Relaxed structures from a DFT study of W on Si's site in ZrSiO4 (I41/amd)

They can include metastable forms and reference structures, such as a clean host or a free molecule. Learned potentials proposed many of the starting structures, and made any amorphous part.

A periodic cell (O168Si41WZr42, charge -1, atomic moments summing to 2.6 μB), relaxed in r2SCAN:
252
Lattice="-13.2452 0 5.988 -6.6226 -13.2452 0 3.3113 3.3113 14.9701" pbc="T T T"
O -4.524 -8.257 0.299
Si -3.308 -4.966 0.746
O -6.617 -12.862 0.817
O -6.625 -10.316 0.811
O -9.887 -12.808 1.838
O -3.313 -6.188 1.817
O -3.305 -3.745 1.817
W -6.637 -11.586 2.245
Si -6.619 -4.966 2.238
Zr -3.294 -1.643 2.248
O -7.839 -8.327 2.654
O -5.407 -8.323 2.653
O -5.39 -1.65 2.675
O -1.215 -1.609 2.656
O -12.038 -11.59 3.332
O -7.838 -4.964 3.312
O -5.399 -4.96 3.309
O -7.904 -11.585 3.68
Si -6.623 -8.306 3.733
Zr -9.928 -4.974 3.738
Zr -3.31 -4.964 3.731
Si -6.611 -1.654 3.746
Zr -9.94 -11.588 3.832
O -9.956 -9.491 4.193
O -9.921 -7.057 4.172
O -3.324 -7.052 4.165
O -9.915 -2.884 4.157
O -3.298 -2.877 4.169
O -3.331 -0.442 4.19
O -13.25 -9.504 4.821
O -13.243 -7.072 4.815
O -6.623 -7.053 4.781
O -6.617 -2.876 4.812
O -6.623 -0.437 4.821
O -6.623 -9.466 4.875
O -0.002 -0.465 4.877
Zr -13.242 -4.989 5.245
Zr -6.625 -4.971 5.224
Si -9.922 -1.661 5.226
Zr -13.269 -11.592 5.251
Si -9.94 -8.268 5.254
Si -3.315 -1.664 5.251
Zr -6.632 -11.589 5.368
O -17.752 -11.588 5.598
O -15.342 -11.59 5.696
O -11.197 -11.585 5.707
O -11.15 -4.972 5.661
O -8.714 -4.964 5.662
O -4.533 -4.959 5.653
O -2.09 -4.961 5.653
O -8.756 -11.586 5.826
O -15.336 -8.291 6.308
O -11.162 -8.265 6.325
O -8.727 -8.271 6.333
O -4.524 -8.273 6.323
O -11.144 -1.677 6.288
O -4.538 -1.664 6.32
O -2.102 -1.657 6.33
O -8.711 -1.643 6.308
Si -16.595 -11.589 6.742
Zr -13.25 -8.287 6.743
Zr -6.627 -8.272 6.736
Si -9.933 -4.961 6.735
Si -3.311 -4.96 6.721
Zr -13.24 -1.653 6.658
Zr -6.627 -1.655 6.74
Si -10.005 -11.582 6.812
O -6.631 -6.183 7.141
O -13.254 -10.369 7.177
O -6.635 -10.353 7.226
O -13.248 -6.2 7.163
O -13.243 -3.761 7.153
O -6.635 -3.745 7.151
O -6.631 0.434 7.177
O -0.009 0.422 7.227
O -16.613 -10.371 7.821
O -9.937 -6.177 7.812
O -3.307 -6.18 7.788
O -9.936 -3.739 7.805
O -3.316 -3.742 7.795
O -9.991 0.44 7.821
O -10.011 -10.357 7.874
O -3.391 0.439 7.872
Si -13.259 -11.591 8.248
Zr -16.571 -8.288 8.229
Zr -3.307 -8.275 8.224
Si -13.245 -4.972 8.227
Si -6.633 -4.966 8.217
Zr -9.947 -1.641 8.231
Zr -3.318 -1.645 8.244
Zr -9.94 -8.268 8.251
Si -0.008 1.658 8.275
O -12.028 -1.608 8.644
O -14.474 -8.282 8.661
O -12.033 -8.272 8.668
O -7.849 -8.267 8.665
O -5.402 -8.269 8.661
O -7.852 -1.652 8.658
O -5.413 -1.659 8.66
O -1.223 -1.661 8.663
O -14.473 -11.589 9.318
O -12.043 -11.586 9.329
O -14.466 -4.975 9.298
O -12.026 -4.974 9.301
O -7.848 -4.965 9.294
O -5.409 -4.969 9.278
O -1.233 1.655 9.337
O 1.226 1.658 9.319
O -18.607 -11.592 9.661
Si -13.256 -8.277 9.734
Si -6.624 -8.276 9.729
Zr -9.937 -4.959 9.726
Zr -3.31 -4.947 9.69
Si -6.634 -1.652 9.73
Si 0.001 -1.656 9.727
Si -13.244 -1.627 9.724
Zr -16.571 -11.589 9.808
Zr -9.951 -11.579 9.766
O -3.308 -7.044 10.121
O -3.314 -2.853 10.136
O -16.542 -9.49 10.172
O -9.93 -9.486 10.182
O -9.936 -7.049 10.164
O -9.947 -2.876 10.156
O -9.917 -0.443 10.175
O -3.311 -0.423 10.174
O -13.247 -9.493 10.811
O -6.63 -9.499 10.798
O -13.252 -7.055 10.802
O -6.63 -7.052 10.796
O -13.245 -2.879 10.771
O -6.636 -2.873 10.797
O -6.625 -0.436 10.806
O -0.003 -0.439 10.802
Si -16.555 -8.267 11.232
Si -9.932 -8.263 11.243
Si -3.312 -8.269 11.183
Zr -13.243 -4.96 11.214
Zr -6.625 -4.963 11.209
Si -9.931 -1.664 11.238
Si -3.31 -1.65 11.229
Zr -6.617 1.657 11.227
Zr 0.001 1.653 11.234
O -8.718 -4.964 11.645
O -4.534 -4.89 11.585
O -2.084 -4.89 11.585
O -15.305 -11.594 11.682
O -11.154 -4.968 11.65
O -4.528 1.665 11.669
O -2.091 1.662 11.669
O -17.748 -11.593 11.804
O -4.546 -8.269 12.233
O -15.331 -8.264 12.3
O -11.153 -8.267 12.309
O -8.714 -8.266 12.318
O -11.144 -1.662 12.317
O -8.709 -1.667 12.307
O -4.531 -1.651 12.298
O -2.088 -1.655 12.297
Si -3.309 -4.901 12.647
Zr -13.241 -8.274 12.726
Zr -6.627 -8.275 12.724
Si -9.933 -4.971 12.721
Zr -13.245 -1.659 12.725
Zr -6.621 -1.658 12.723
Zr 0.004 -1.659 12.72
Si -3.307 1.664 12.739
Si -9.873 1.65 12.785
O -6.621 -10.378 13.138
O -13.233 -6.185 13.138
O -6.625 -6.177 13.129
O -13.237 -3.747 13.131
O -6.63 -3.745 13.137
O -0.006 0.429 13.147
O -13.225 -10.368 13.153
O -6.605 0.433 13.152
O -3.307 -6.15 13.634
O -16.48 -10.368 13.839
O -9.929 -10.362 13.809
O -9.932 -6.189 13.796
O -9.928 -3.757 13.797
O -3.309 -3.712 13.756
O -9.859 0.423 13.845
O -3.305 0.442 13.804
Zr -3.312 -8.277 14.091
Zr -9.927 -8.275 14.238
Si -13.234 -4.965 14.206
Si -6.629 -4.965 14.209
Zr -9.927 -1.672 14.233
Zr -3.307 -1.644 14.225
Si -6.599 1.655 14.22
Si -0.002 1.652 14.215
O -14.458 -8.27 14.642
O -12.02 -8.276 14.646
O -5.433 -8.281 14.587
O -7.833 -1.674 14.648
O -5.397 -1.658 14.642
O -1.215 -1.65 14.643
O -7.846 -8.278 14.681
O -12.02 -1.664 14.65
O -14.458 -4.962 15.267
O -12.018 -4.964 15.284
O -7.842 -4.983 15.29
O -5.408 -4.948 15.271
O 1.219 1.634 15.276
O -7.81 1.653 15.296
O -5.38 1.652 15.293
O -1.216 1.668 15.294
Zr -3.311 -4.969 15.631
Si -13.24 -8.278 15.716
Si -6.594 -8.28 15.728
Zr -9.926 -4.977 15.72
Si -6.613 -1.669 15.718
Zr -9.913 1.635 15.719
Zr -3.298 1.661 15.731
O -16.557 -9.504 16.128
O -9.926 -2.898 16.145
O -3.308 -2.864 16.132
O -9.929 -0.469 16.143
O -3.305 -0.426 16.146
O -9.94 -9.498 16.156
O -9.942 -7.061 16.152
O -13.236 -9.502 16.782
O -13.238 -7.053 16.78
O -6.575 -7.063 16.808
O -13.237 -2.874 16.787
O -6.611 -2.887 16.791
O -6.609 -0.448 16.787
Si -9.937 -8.279 17.229
Zr -13.238 -4.963 17.198
Zr -6.609 -4.983 17.218
Si -9.929 -1.681 17.219
Zr -6.604 1.648 17.203
O -11.146 -4.973 17.637
O -8.706 -4.98 17.644
O -11.151 1.574 17.598
O -8.698 1.576 17.592
O -4.517 1.655 17.641
O -15.322 -8.271 18.219
O -11.162 -8.279 18.297
O -11.15 -1.677 18.287
O -8.707 -1.681 18.287
Zr -13.244 -8.278 18.709
Si -9.928 -4.979 18.712
Si -9.924 1.586 18.653
O -13.24 -6.178 19.116
O -13.232 -3.744 19.126
O -6.616 2.864 19.116
O -9.927 2.84 19.632
O -9.925 0.394 19.756
Si -13.236 -4.965 20.196
O -12.023 -1.663 20.631

A periodic cell (O168Si41WZr42, charge +1, atomic moments summing to 0.9 μB), relaxed in r2SCAN:
252
Lattice="-13.2452 0 5.988 -6.6226 -13.2452 0 3.3113 3.3113 14.9701" pbc="T T T"
O -4.54 -8.278 0.312
Si -3.308 -4.966 0.746
O -6.446 -12.894 1.006
O -6.812 -10.284 1.002
O -9.897 -12.794 1.845
O -3.319 -6.188 1.818
O -3.299 -3.745 1.819
W -6.628 -11.587 2.244
Si -6.62 -4.934 2.25
Zr -3.306 -1.655 2.248
O -5.419 -8.314 2.644
O -1.203 -1.62 2.648
O -7.844 -8.292 2.672
O -5.393 -1.638 2.676
O -12.062 -11.587 3.322
O -7.838 -4.956 3.319
O -5.399 -4.953 3.316
O -7.928 -11.402 3.488
Si -6.621 -8.286 3.742
Zr -9.931 -4.968 3.741
Zr -3.31 -4.965 3.741
Si -6.616 -1.648 3.746
Zr -10.033 -11.582 3.793
O -9.967 -9.497 4.177
O -9.931 -7.059 4.168
O -3.328 -7.065 4.159
O -9.92 -2.874 4.159
O -3.294 -2.866 4.162
O -3.307 -0.427 4.179
O -13.251 -9.513 4.816
O -6.576 -9.511 4.82
O -13.247 -7.08 4.815
O -6.617 -7.062 4.808
O -6.617 -2.871 4.814
O -6.625 -0.43 4.82
O -0.045 -0.424 4.822
Si -9.939 -8.274 5.245
Zr -13.242 -5.009 5.229
Zr -6.623 -4.961 5.235
Si -9.927 -1.659 5.235
Si -3.307 -1.654 5.245
Zr -13.281 -11.596 5.255
Zr -6.624 -11.59 5.37
O -15.359 -11.584 5.674
O -11.181 -11.589 5.686
O -8.735 -11.599 5.72
O -17.803 -11.544 5.658
O -11.155 -4.971 5.663
O -8.714 -4.967 5.661
O -4.531 -4.961 5.656
O -2.091 -4.964 5.655
O -15.347 -8.298 6.316
O -11.155 -8.274 6.321
O -8.71 -8.29 6.307
O -4.53 -8.279 6.318
O -11.149 -1.689 6.303
O -4.532 -1.655 6.311
O -2.092 -1.654 6.322
O -8.712 -1.65 6.312
Si -16.582 -11.588 6.74
Zr -13.248 -8.294 6.739
Zr -6.621 -8.262 6.741
Si -9.934 -4.969 6.735
Si -3.311 -4.962 6.728
Zr -13.233 -1.758 6.691
Zr -6.621 -1.661 6.738
Si -9.961 -11.59 6.768
O -13.249 -10.378 7.168
O -6.624 -10.371 7.193
O -13.248 -6.214 7.161
O -6.625 -6.185 7.153
O -13.242 -3.786 7.161
O -6.626 -3.749 7.155
O -6.625 0.432 7.168
O 0.003 0.438 7.193
O -16.608 -10.384 7.834
O -9.954 -10.366 7.83
O -9.932 -6.188 7.807
O -3.31 -6.182 7.797
O -9.935 -3.75 7.809
O -3.312 -3.744 7.803
O -9.958 0.434 7.808
O -3.337 0.435 7.832
Si -13.224 -11.597 8.238
Zr -16.559 -8.278 8.231
Zr -9.938 -8.275 8.24
Zr -3.309 -8.274 8.22
Si -13.244 -5.002 8.238
Si -6.625 -4.966 8.229
Zr -9.928 -1.662 8.234
Zr -3.313 -1.652 8.238
Si 0.006 1.656 8.272
O -14.472 -8.296 8.662
O -12.032 -8.288 8.661
O -7.843 -8.275 8.655
O -5.405 -8.275 8.655
O -7.842 -1.656 8.657
O -5.405 -1.656 8.657
O -1.216 -1.656 8.659
O -12.023 -1.644 8.661
O -14.44 -11.594 9.312
O -12.014 -11.591 9.316
O -14.466 -4.983 9.303
O -12.025 -4.983 9.306
O -7.844 -4.968 9.302
O -5.404 -4.967 9.296
O -1.219 1.654 9.325
O 1.234 1.657 9.318
O -18.571 -11.775 9.475
Si -13.25 -8.288 9.733
Si -6.625 -8.277 9.729
Zr -9.932 -4.967 9.729
Zr -3.31 -4.952 9.71
Si -6.623 -1.654 9.731
Si 0.004 -1.655 9.731
Si -13.246 -1.649 9.733
Zr -3.306 1.66 9.745
Zr -16.464 -11.598 9.78
O -3.314 -7.049 10.131
O -3.312 -2.863 10.148
O -16.562 -9.506 10.164
O -9.93 -9.494 10.163
O -9.936 -7.056 10.154
O -9.938 -2.877 10.155
O -9.902 -0.439 10.164
O -3.306 -0.428 10.16
O -13.244 -9.505 10.809
O -6.624 -9.497 10.802
O -13.25 -7.065 10.802
O -6.627 -7.058 10.803
O -13.25 -2.873 10.797
O -6.624 -2.873 10.802
O -6.622 -0.434 10.805
O 0.006 -0.436 10.805
Si -16.56 -8.278 11.228
Si -9.937 -8.272 11.23
Si -3.319 -8.274 11.183
Zr -13.243 -4.974 11.224
Zr -6.624 -4.964 11.219
Si -9.93 -1.661 11.232
Si -3.308 -1.648 11.227
Zr -6.588 1.653 11.243
Zr 0.009 1.652 11.237
O -11.153 -4.967 11.649
O -8.713 -4.97 11.649
O -4.532 -4.938 11.627
O -2.088 -4.934 11.624
O 2.098 1.622 11.637
O -17.756 -11.583 11.707
O -15.309 -11.594 11.669
O -4.515 1.665 11.662
O -2.08 1.665 11.661
O -15.337 -8.277 12.294
O -11.154 -8.273 12.303
O -8.717 -8.27 12.303
O -4.536 -8.273 12.264
O -8.714 -1.665 12.308
O -11.158 -1.644 12.295
O -4.528 -1.643 12.3
O -2.088 -1.645 12.299
Zr -13.245 -8.279 12.724
Zr -6.642 -8.281 12.717
Si -9.933 -4.967 12.72
Si -3.308 -4.935 12.69
Zr -13.249 -1.672 12.731
Zr -6.621 -1.659 12.725
Zr 0.003 -1.658 12.723
Si -3.295 1.673 12.732
Si -9.903 1.654 12.752
O -6.614 -10.371 13.143
O -13.242 -6.188 13.142
O -13.242 -3.75 13.142
O -6.628 -3.75 13.138
O -13.228 -10.371 13.153
O -6.609 -6.193 13.152
O -6.604 0.434 13.153
O 0.006 0.435 13.154
O -3.302 -6.164 13.736
O -16.522 -10.369 13.813
O -9.922 -10.355 13.803
O -9.931 -6.185 13.795
O -9.935 -3.748 13.793
O -3.308 -3.719 13.776
O -9.902 0.431 13.815
O -3.298 0.453 13.802
Zr -3.321 -8.276 14.088
Zr -9.94 -8.268 14.224
Si -13.242 -4.97 14.216
Si -6.626 -4.964 14.215
Zr -9.928 -1.664 14.225
Zr -3.308 -1.618 14.211
Si -6.605 1.654 14.225
Si 0.008 1.658 14.22
O -14.466 -8.278 14.64
O -12.027 -8.276 14.647
O -5.393 -8.323 14.64
O -12.023 -1.658 14.644
O -7.834 -1.663 14.646
O -5.394 -1.656 14.646
O -1.218 -1.649 14.645
O -7.84 -8.282 14.652
O -14.463 -4.965 15.282
O -12.024 -4.967 15.289
O -7.842 -4.971 15.292
O -5.404 -4.935 15.283
O -7.824 1.652 15.296
O -5.388 1.658 15.299
O -1.204 1.674 15.301
O 1.234 1.656 15.286
Si -13.249 -8.279 15.715
Si -6.618 -8.28 15.718
Zr -9.934 -4.966 15.714
Zr -3.319 -4.866 15.667
Si -6.615 -1.658 15.718
Zr -9.914 1.642 15.719
Zr -3.302 1.673 15.725
O -16.56 -9.504 16.128
O -9.944 -9.491 16.147
O -9.947 -7.055 16.144
O -9.931 -2.885 16.14
O -3.309 -2.839 16.141
O -9.928 -0.45 16.144
O -3.306 -0.41 16.145
O -13.25 -9.497 16.791
O -13.253 -7.059 16.787
O -6.611 -7.057 16.789
O -13.241 -2.874 16.791
O -6.614 -2.876 16.794
O -6.616 -0.439 16.79
Si -9.964 -8.272 17.213
Zr -13.242 -4.964 17.206
Zr -6.627 -4.963 17.216
Si -9.93 -1.669 17.215
Zr -6.61 1.653 17.213
O -11.154 -4.976 17.637
O -8.715 -4.978 17.639
O -8.704 1.626 17.625
O -4.523 1.667 17.644
O -15.347 -8.276 18.252
O -11.176 -8.277 18.292
O -11.149 -1.673 18.288
O -8.711 -1.675 18.288
Zr -13.249 -8.273 18.704
Si -9.936 -4.985 18.709
Si -9.927 1.624 18.689
O -13.252 -6.186 19.126
O -13.242 -3.746 19.136
O -6.636 2.882 19.143
O -9.939 2.855 19.731
O -9.926 0.405 19.77
Si -13.248 -4.97 20.203
O -12.021 -1.663 20.634

A periodic cell (O168Si41WZr42, charge -3, atomic moments summing to 0.8 μB), relaxed in r2SCAN:
252
Lattice="-13.2452 0 5.988 -6.6226 -13.2452 0 3.3113 3.3113 14.9701" pbc="T T T"
O -4.504 -8.354 0.333
Si -3.296 -4.991 0.759
O -6.491 -12.845 0.964
O -6.81 -10.315 0.997
O -9.911 -12.799 1.846
O -3.304 -6.209 1.829
O -3.279 -3.755 1.817
Si -6.612 -4.976 2.246
Zr -3.221 -1.652 2.257
W -6.364 -11.672 2.517
O -1.162 -1.452 2.605
O -7.851 -8.296 2.696
O -5.413 -8.131 2.663
O -5.368 -1.656 2.675
O -12.036 -11.591 3.326
O -7.835 -4.973 3.318
O -5.394 -4.967 3.32
O -7.955 -11.356 3.49
Si -6.61 -8.266 3.747
Zr -9.923 -4.978 3.742
Zr -3.284 -4.985 3.741
Si -6.59 -1.659 3.741
Zr -9.95 -11.585 3.796
O -9.894 -2.89 4.149
O -9.99 -9.49 4.186
O -9.924 -7.056 4.184
O -3.308 -7.047 4.188
O -3.272 -2.879 4.16
O -3.289 -0.44 4.195
O -13.248 -9.501 4.826
O -6.559 -9.483 4.828
O -13.197 -7.059 4.816
O -6.644 -7.052 4.832
O -6.616 -2.881 4.811
O -6.597 -0.442 4.814
O -0.122 -0.51 4.991
Zr -13.255 -11.597 5.233
Zr -6.615 -4.972 5.24
Si -9.91 -1.671 5.223
Si -3.298 -1.674 5.249
Zr -6.722 -11.641 5.339
Si -9.937 -8.277 5.255
Zr -13.235 -4.983 5.251
O -15.309 -11.726 5.585
O -11.205 -11.598 5.701
O -17.716 -11.481 5.676
O -11.139 -4.961 5.663
O -8.705 -4.971 5.666
O -4.539 -4.962 5.676
O -2.102 -4.988 5.68
O -8.795 -11.595 5.756
O -11.15 -8.268 6.334
O -8.712 -8.307 6.321
O -4.51 -8.284 6.314
O -15.299 -8.17 6.276
O -11.131 -1.706 6.278
O -8.695 -1.652 6.296
O -4.543 -1.68 6.301
O -2.134 -1.686 6.373
Si -16.464 -11.552 6.722
Zr -6.605 -8.298 6.731
Si -9.923 -4.969 6.74
Si -3.317 -4.98 6.743
Zr -13.224 -1.676 6.673
Zr -6.615 -1.656 6.741
Si -10.011 -11.599 6.796
Zr -13.249 -8.274 6.761
O -13.238 -10.377 7.177
O -6.62 -10.362 7.225
O -13.215 -6.178 7.166
O -6.622 -6.199 7.166
O -13.249 -3.756 7.151
O -6.629 -3.755 7.166
O -6.634 0.43 7.172
O 0.005 0.394 7.236
O -16.043 -10.306 7.646
O -9.923 -6.192 7.807
O -3.322 -6.199 7.818
O -3.317 -3.77 7.829
O -9.914 -3.749 7.808
O -9.937 0.46 7.784
O -9.989 -10.374 7.855
O -3.377 0.424 7.857
Zr -16.562 -8.36 8.238
Zr -9.932 -8.28 8.247
Zr -3.302 -8.289 8.24
Si -13.233 -4.954 8.247
Si -6.627 -4.979 8.234
Zr -9.947 -1.65 8.223
Zr -3.298 -1.672 8.246
Si -13.266 -11.598 8.251
Si -0.009 1.631 8.261
O -14.445 -8.228 8.649
O -11.984 -1.63 8.628
O -18.092 -10.659 8.74
O -12.014 -8.285 8.675
O -7.84 -8.279 8.667
O -5.394 -8.277 8.666
O -7.835 -1.657 8.658
O -5.398 -1.67 8.661
O -1.236 -1.694 8.692
O -12.035 -11.594 9.319
O -14.463 -4.975 9.299
O -12 -4.969 9.294
O -7.842 -4.981 9.309
O -5.406 -4.98 9.303
O -1.235 1.647 9.332
O 1.21 1.653 9.335
O -14.455 -11.655 9.352
Si -13.121 -0.679 9.379
Zr -16.602 -11.599 9.725
Si -13.244 -8.269 9.742
Si -6.617 -8.286 9.734
Zr -9.945 -4.966 9.739
Zr -3.308 -4.979 9.73
Si -6.619 -1.664 9.73
Si 0.007 -1.681 9.723
Zr -3.33 1.645 9.762
O -9.934 -0.467 10.145
O -16.422 -9.473 10.17
O -9.921 -9.505 10.176
O -9.919 -7.067 10.161
O -3.307 -7.07 10.164
O -9.905 -2.899 10.159
O -3.316 -2.886 10.166
O -3.313 -0.445 10.179
O -13.252 -9.515 10.792
O -6.622 -9.507 10.804
O -13.231 -7.078 10.827
O -6.616 -7.067 10.807
O -6.621 -2.888 10.797
O -6.6 -0.456 10.816
O 0.005 -0.459 10.802
O -13.227 -2.964 10.969
Si -16.523 -8.269 11.236
Si -9.92 -8.281 11.238
Si -3.303 -8.292 11.236
Zr -6.621 -4.976 11.223
Si -9.928 -1.675 11.223
Si -3.307 -1.669 11.24
Zr -6.646 1.647 11.23
Zr -0.003 1.637 11.227
Zr -13.239 -4.86 11.261
O -17.782 -11.581 11.617
O -4.528 -4.94 11.633
O -2.085 -4.943 11.634
O 2.094 1.614 11.631
O -15.322 -11.599 11.7
O -11.127 -4.991 11.661
O -8.695 -4.98 11.667
O -4.533 1.647 11.666
O -2.095 1.641 11.669
O -15.327 -8.265 12.336
O -11.134 -8.292 12.312
O -8.7 -8.279 12.309
O -4.534 -8.286 12.288
O -11.122 -1.666 12.318
O -8.7 -1.663 12.293
O -4.525 -1.672 12.312
O -2.085 -1.665 12.307
Zr -13.234 -8.274 12.71
Zr -6.609 -8.293 12.735
Si -9.919 -4.98 12.733
Si -3.304 -4.94 12.699
Zr -13.249 -1.777 12.654
Zr -6.621 -1.662 12.725
Zr 0.005 -1.672 12.724
Si -3.314 1.644 12.739
Si -9.959 1.652 12.712
O -6.626 -10.394 13.136
O -6.625 -3.754 13.141
O -0.007 0.417 13.145
O -13.225 -10.374 13.154
O -13.225 -6.243 13.197
O -6.608 -6.193 13.155
O -6.606 0.424 13.159
O -13.24 -3.8 13.267
O -3.297 -6.178 13.715
O -16.583 -10.379 13.799
O -9.926 -10.379 13.806
O -9.92 -6.198 13.807
O -9.927 -3.763 13.809
O -3.297 -3.738 13.786
O -9.961 0.435 13.798
O -3.307 0.426 13.81
Zr -9.925 -8.285 14.227
Zr -3.304 -8.252 14.238
Si -6.622 -4.966 14.221
Zr -9.949 -1.663 14.213
Zr -3.305 -1.67 14.243
Si 0 1.638 14.216
Si -6.608 1.651 14.22
Si -13.234 -5.043 14.271
O -5.428 -8.328 14.62
O -7.843 -1.669 14.646
O -5.404 -1.664 14.646
O -14.461 -8.302 14.662
O -12.01 -8.297 14.662
O -7.845 -8.296 14.659
O -12.003 -1.697 14.67
O -1.209 -1.661 14.657
O -14.461 -5.035 15.33
O -12.013 -5.028 15.342
O -7.843 -4.969 15.289
O -5.412 -4.929 15.292
O -7.835 1.647 15.282
O -5.391 1.647 15.298
O 1.232 1.624 15.264
O -1.205 1.657 15.299
Si -13.237 -8.296 15.723
Si -6.615 -8.283 15.728
Zr -9.922 -4.971 15.732
Zr -3.312 -5.027 15.697
Si -6.624 -1.67 15.716
Zr -9.937 1.64 15.704
Zr -3.284 1.65 15.734
O -9.917 -9.504 16.145
O -9.919 -7.063 16.146
O -3.328 -2.86 16.127
O -9.926 -0.451 16.139
O -16.549 -9.513 16.151
O -9.915 -2.889 16.151
O -3.299 -0.429 16.158
O -13.238 -9.519 16.788
O -13.241 -7.08 16.801
O -6.645 -7.047 16.777
O -13.233 -2.895 16.798
O -6.625 -2.883 16.797
O -6.614 -0.447 16.783
Si -9.928 -8.283 17.213
Zr -13.236 -4.983 17.233
Zr -6.603 -4.983 17.22
Si -9.924 -1.666 17.216
Zr -6.609 1.643 17.205
O -8.703 -4.975 17.643
O -8.705 1.613 17.608
O -4.507 1.657 17.643
O -11.139 -4.953 17.661
O -15.321 -8.289 18.283
O -11.158 -8.283 18.262
O -11.145 -1.675 18.286
O -8.702 -1.659 18.285
Zr -13.243 -8.292 18.715
Si -9.915 -4.972 18.725
Si -9.925 1.628 18.679
O -13.187 -6.186 19.136
O -13.284 -3.754 19.138
O -6.64 2.852 19.115
O -9.922 0.405 19.75
O -9.928 2.857 19.712
Si -13.226 -4.969 20.215
O -12.018 -1.679 20.63

A periodic cell (O64Si15WZr16, charge +2), relaxed in HSE06 with forces of up to 0.14 eV/Å left:
96
Lattice="6.6226 -6.6226 5.988 6.6226 6.6226 5.988 -6.6226 -6.6226 5.988" pbc="T T T"
O -1.211 -1.643 2.657
O 1.211 -1.641 2.657
Si 0 -1.649 3.74
Zr 3.441 1.655 3.778
O 3.321 -2.873 4.167
O 3.324 -0.431 4.168
O 0 -2.856 4.824
O -0.001 -0.387 4.777
Zr 0 -4.968 5.24
Si 3.314 -1.653 5.24
O -4.582 -4.969 5.704
O -2.113 -4.967 5.655
O 2.113 -4.968 5.656
O 4.582 -4.967 5.704
O 2.107 1.655 5.689
O 4.55 1.655 5.679
O 2.095 -1.646 6.313
O 4.537 -1.645 6.312
Si -3.319 -4.968 6.74
Si 3.319 -4.968 6.74
Zr 0 -1.679 6.731
Zr 6.623 -1.527 6.702
Zr 6.623 4.838 6.702
Si 3.323 1.655 6.758
O 6.619 -6.291 7.097
O 0 -6.18 7.142
O 0 -3.756 7.141
O 6.625 -3.643 7.1
O 6.623 0.462 7.163
O 6.624 2.849 7.164
O -3.323 -6.179 7.822
O 3.325 -6.179 7.823
O -3.326 -3.757 7.823
O 3.325 -3.757 7.823
O 3.332 0.44 7.83
O 3.332 2.869 7.83
Zr -3.31 -8.28 8.234
Zr 3.31 -8.281 8.234
Si 0 -4.968 8.208
W 6.623 -4.968 8.234
Zr 3.31 -1.655 8.234
Si 6.623 1.655 8.26
O -1.214 -8.259 8.638
O 1.215 -8.259 8.638
O -1.214 -1.678 8.638
O 1.215 -1.678 8.638
O 5.412 -1.669 8.645
O 7.834 -1.668 8.645
O -1.193 -4.967 9.305
O 1.194 -4.968 9.305
O 5.411 1.655 9.326
O 7.834 1.654 9.327
O 5.299 -4.968 9.37
O 7.947 -4.974 9.368
Si 0 -8.268 9.71
Si 0 -1.669 9.709
Si 6.623 -1.664 9.728
Zr 3.334 1.655 9.737
Zr 9.912 1.655 9.737
Zr 3.183 -4.968 9.766
O 3.301 -9.495 10.155
O 3.3 -7.054 10.156
O 3.3 -2.881 10.156
O 9.945 -2.881 10.155
O 3.301 -0.44 10.155
O 9.945 -0.44 10.155
O 0 -9.484 10.779
O 0 -7.041 10.789
O 0 -2.895 10.79
O 6.624 -2.928 10.762
O 0 -0.452 10.778
O 6.622 -0.459 10.813
Zr 0 -11.591 11.081
Si 3.309 -8.276 11.228
Zr 0 -4.968 11.228
Si 3.309 -1.659 11.228
Si 9.937 -1.659 11.228
Zr 6.623 -4.968 11.376
O 2.073 -4.968 11.666
O 4.516 -4.968 11.678
O 2.086 -8.267 12.3
O 4.528 -8.269 12.302
O 2.087 -1.668 12.301
O 4.528 -1.668 12.301
O 8.718 -1.667 12.301
O 11.159 -1.669 12.3
Si 3.299 -4.968 12.747
Zr 6.623 -1.634 12.719
O 6.623 -6.185 13.158
O 6.623 -3.751 13.158
O 3.29 -6.182 13.818
O 3.29 -3.753 13.818
Zr 3.313 -8.278 14.222
Si 6.623 -4.968 14.222
O 5.405 -4.967 15.286
O 7.84 -4.967 15.286
